First-principles data

PBEsol predicts that Ba$_{2}$Ag$_{2}$PBi [P$\bar{6}$m2, #187] has an a of 4.708 Å, a unit cell dimension c of 8.955 Å, a ρ of 7.055 g/cc, a mean nearest-neighbour distance of 2.955 Å and a shortest interatomic contact of 2.718 Å.
PBEsol predicts that a 2D sheet of WSeTe has an a of 3.380 Å, a cell length b of 5.829 Å and a thickness d from the bottommost to the topmost atom of 3.770 Å.
PBE gives Se at the As position in indium arsenide (1 out of 16) an a of 6.215 Å, a mean dopant-site bond length (CN = 4) of 2.796 Å and a change in average atomic volume of 1.254 %.
PBE gives Ag substituting for Zn (site 1 of 2) in Zn2HfSnO6 [R3] (12.5% Ag) an a of 5.360 Å, a unit cell dimension c of 14.43 Å, a mean dopant-site bond length (CN = 3) of 2.221 Å and a change in average atomic volume of 1.226 %.
PBE predicts that N at the O position (site 4 of 5) in Mg$_{2}$Zn$_{3}$O$_{5}$ [R3m, #160] (6.67% N doping) has an a of 3.263 Å, a unit cell dimension c of 40.04 Å, a mean dopant-site bond length (CN = 4) of 1.958 Å and a change in average atomic volume of -0.114 %.
PBEsol predicts that pyrophanite (manganese titanate) [R$\bar{3}$, #148] has an a of 5.077 Å and a unit cell dimension c of 14.09 Å. In experiments on MnTiO3 (R-3), a = 5.139, c = 14.283 Å (diffraction).
PBEsol predicts that O at the N position (5-fold site) in Ta$_{4}$N$_{5}$ [I4/m, #87] (1 out of 20) has an a of 6.824 Å, a unit cell dimension c of 4.264 Å, a mean dopant-site bond length (CN = 5) of 2.240 Å and a change in average atomic volume of 0.196 %.
rev-vdW-DF2 predicts that GeBiSbSe$_{4}$ [R3m, #160] has an a of 4.065 Å, a unit cell dimension c of 38.99 Å, a ρ of 6.421 g/cc, a mean nearest-neighbour distance of 2.824 Å and an avg. interlayer spacing of 13.00 Å.
r2SCAN predicts that Ti substituting for Ga in AgGaTe2 [I-42d] (1 in 8) has an a of 6.356 Å, a unit cell dimension c of 12.21 Å, a mean dopant-site bond length (CN = 4) of 2.687 Å and a change in average atomic volume of 0.591 %.
PBE gives As substituting for C (site 2 of 3) in SiC [C2] (1 in 15) an a of 4.410 Å, a cell length b of 14.00 Å, a unit cell dimension c of 3.110 Å, a mean dopant-site bond length (CN = 4) of 2.332 Å and a change in average atomic volume of 5.165 %.
r2SCAN gives Sn at the Sb position in CuPt-ordered In$_{2}$AsSb (1 out of 7) an a of 4.462 Å, a unit cell dimension c of 22.16 Å, a mean dopant-site bond length (CN = 4) of 2.766 Å and a change in average atomic volume of -0.050 %.
PBEsol predicts that Li2TaNbO6 [Amm2] has an a of 5.625 Å, a cell length b of 6.562 Å, a unit cell dimension c of 7.526 Å, a ρ of 4.587 g/cc, a mean nearest-neighbour distance of 1.895 Å and a shortest interatomic contact of 1.775 Å.
PBE+D3(BJ) gives I substituting for Se (site 3 of 3) in Pt2SSe3 [P3m1] (16.7% I) an a of 3.746 Å, a unit cell dimension c of 9.918 Å, a mean dopant-site bond length (CN = 3) of 2.781 Å and a change in average atomic volume of 5.477 %.
PBE gives C at the N position (site 1 of 4) in Ga$_{5}$AlN$_{4}$P$_{2}$ [Cm, #8] (25% C doping) an a of 12.98 Å, a cell length b of 3.282 Å, a unit cell dimension c of 8.354 Å, a mean dopant-site bond length (CN = 4) of 2.038 Å and a change in average atomic volume of 0.437 %.
PBE predicts that Sb substituting for Se (next to 1 Cd and 3 Zn) in CdZn5S4Se2 [P3m1] (1 in 6) has an a of 3.970 Å, a unit cell dimension c of 19.78 Å, a mean dopant-site bond length (CN = 4) of 2.625 Å and a change in average atomic volume of 1.183 %.
PBE predicts that Fe substituting for Co in TiCoNiSi6 [P3m1] (1 in 4) has an a of 3.689 Å, a unit cell dimension c of 10.89 Å, a mean dopant-site bond length (CN = 8) of 2.303 Å and a change in average atomic volume of 0.119 %.